DFT results

rev-vdW-DF2 gives Zr2PdS6 (zirconium palladium sulfide) (No. 2) a mean atomic volume of 20.1 Å3/atom.
DFT-HSE06 gives Ca2SnO4 (calcium tin oxide) (No. 55) (+3% biaxial strain in the (010) plane) a mean atomic volume of 13.5 Å3/atom. As measured, unstrained Ca2SnO4 (Pbam) has a volume of 13.02 Å³/atom (diffraction).
DFT-HSE06 gives AlCo intermetallic (No. 62) a mean atomic volume of 11.5 Å3/atom.
DFT-PBEsol gives CoNiAl6 intermetallic (No. 160) a mean atomic volume of 14.3 Å3/atom.
SevenNet-0 (machine-learned potential) predicts that Sr6CSeCl6 (No. 123) has a mean atomic volume of 30.2 Å3/atom.
DFT-r2SCAN gives SrIn2SnO6 (strontium indium tin oxide) (No. 148) (-0.5% biaxial strain in the (0001) plane) a mean atomic volume of 15.6 Å3/atom.
MS1 predicts that PuSb (Fm-3m) has a mean atomic volume of 29.4 Å3/atom. In experiments on it, the volume is 30.39 Å³/atom (diffraction).
DFT-PBEsol gives GaAl4BAs6 (P3m1) a mean atomic volume of 21.4 Å3/atom.